Computed values

## cubic Co6GaSc12 (No. 204)
DFT (r2SCAN) results
incompressibility: 76 GPa

## cubic radium fluoride (No. 225)
hybrid DFT (HSE06) results
calculated direct band gap: 8.08 eV

## Sc3Ga5O12 (Ia-3d)
GW (G0W0@r²SCAN) results
calculated band gap: 6.29 eV

## Mn2HfO6 (Pbcn)
r²SCAN+U results
heat of formation: -2.50 eV/atom

## tetragonal MoZn3Zr4 (No. 123)
DFT (r2SCAN) results
volume: 18.6 Å3/atom

## triclinic Ca4O11Ti4 (No. 1)
PBEsol+DMFT at 600 K results
smaller of the magnetic-ion shares of the valence and conduction band edge states in DMFT, taken as 0 when no gap exists or a wide band sets it: 0.00 %

## monoclinic B2BaCuO5 (No. 5)
r²SCAN+U results
remark: not an altermagnet
maximum spin polarization of the current over all directions: 0.00 %
maximum altermagnetic spin splitting: 0.00 eV
mean altermagnetic band splitting: 0.000 eV

## tetragonal Hf2Ni (No. 140), (110)-oriented surface, spin-restricted
DFT (r2SCAN) results
surface energy γ: 2.21 J m-2

## tetragonal FeO6TaTi (No. 102)
r²SCAN+U results
calculated band gap: 2.42 eV

## tetragonal Co3Fe2Mn (No. 123)
OFR2 results
volume: 11.3 Å3/atom

## monoclinic iron(II) oxide (No. 15)
hybrid DFT (HSE06) results
largest local moment: 3.39 μB
net magnetization: 0.00 T
energy of the lowest non-ferromagnetic order relative to the ferromagnetic state: -54 meV per magnetic atom
experimental value: FeO (Fm-3m): ordered moment 4.03 μB (for Fe, for the composition Fe₀.₉₉O, at 8 K, by neutron diffraction, on a powder)

## hexagonal LiMnO4·3H2O (No. 186)
DFT (r2SCAN) results
net magnetization: 0.00 Bohr magnetons per atom

## monoclinic Mn4O8Sr (No. 12)
hybrid DFT (HSE06) results
calculated direct band gap: 2.87 eV

## tetragonal cesium hexafluoroscandate (No. 128)
r²SCAN+rVV10 results
net magnetization: 0.00 Bohr magnetons per atom

## hexagonal CuGeHo3S7 (No. 173), (20-21)-oriented surface
DFT (r2SCAN) results
surface energy γ: 0.76 J m-2

## Ruddlesden–Popper Sr3V2O7 (I4/mmm)
hybrid DFT (HSE06) results
net magnetization: 0.00 Bohr magnetons per atom